Calculated properties

Rh4Cu (space group I4/m), (110) surface, 4.2 Å film by HISS → work function 4.56 eV
ordered Bi₂Te₀.₅Se₁.₅S (space group Cm) by rev-vdW-DF2 → mean atomic volume 28.9 Å^3/atom
ordered In₀.₁₂₅Ga₀.₈₇₅P (space group Amm2), neutral phosphorus monovacancy (site 3 of 4), 32-atom supercell, referenced to the pure elements by HSE (remark: doubtful: it includes the strain energy of another functional's geometry) → E_f 3.79 eV
2H-SnS2 (space group P-3m1), Cu substituting for Sn, 1 in 9 by HISS → calculated widest band gap in the vicinity of the Fermi level 0.827 eV, calculated energy gap between occupied and unoccupied states 0.000 eV, total spin moment m_s of the cell 1 Bohr magnetons, max. atomic spin moment m_s 0.355 Bohr magnetons; vs measured: undoped SnS2 (berndtite, P-3m1): band gap 2.1 eV
La₃Cu (space group Pnma), potassium-on-lanthanum substitution (15-fold site), site fraction 1/24 by PET-OMAD-S (machine-learned potential) → substitutional energy 1.64 eV
full-Heusler MnCo₂Al, (110) facet, 6.0 Å thin film by BEEF-vdW → work function 4.85 eV
NbS₂F₂ (space group P1̄) by rVV10 → calculated band gap 1.48 eV
Sc₄Ru₃Fe (space group I4/mmm) by r2SCAN+rVV10 (remark: doubtful: it includes the strain energy of another functional's geometry) → formation energy -0.43 eV/atom
akimotoite (MgSiO3) (space group R-3), W substituting for Si, 1 in 8 by r²SCAN → total spin moment m_s of the cell 2 Bohr magnetons
BaScAs (space group P4/nmm), Sb substituting for As, 1 in 8 by HSE → electronic density of states near the Fermi level (within about 0.4 eV) 0.583 states/eV per atom
CoNi (space group P3̄m1), (101̄1) facet, 4.1 Å thin film by PET-OMat-S (machine-learned potential) → surface energy per unit area 2.59 J/m^2
α-SnS (space group Pnma), Be substituting for Sn, 1 in 16 by TM → calculated widest band gap in the vicinity of the Fermi level 1.002 eV, calculated energy gap between occupied and unoccupied states 1.002 eV; vs measured: undoped SnS (orthorhombic (GeS-type, Pnma)): band gap 1.16 eV (single crystal, 20 K, x-polarised optical absorption)
Sc₂Zr₂Ag (space group I4/mmm), neutral silver monovacancy, 25-atom supercell, referenced to the pure elements by MS-B86bl (remark: doubtful: it includes the strain energy of another functional's geometry) → E_f 1.35 eV
CuNb₂Se₆, antimony-on-selenium substitution (site 2 of 3) in a sheet, site fraction 1/18 by r²SCAN → substitutional energy 1.49 eV
trirutile-type NiTa₂O₆, titanium-on-nickel substitution, site fraction 1/4 by DD-RSH-CAM (remark: doubtful: the moment doesn't fit the electron count, so bands are partly filled on this k-mesh) → calculated widest band gap in the vicinity of the Fermi level 2.319 eV, calculated energy gap between occupied and unoccupied states 0.000 eV, total spin moment m_s of the cell 6.5 Bohr magnetons, max. atomic spin moment m_s 1.826 Bohr magnetons
CoCu (space group R3̄m) by PBEsol+DMFT → largest paramagnetic-state d-shell local moment at long times 0.771 Bohr magnetons, largest equal-time local magnetic moment of any d shell 1.598 Bohr magnetons, quasiparticle mass enhancement 2.119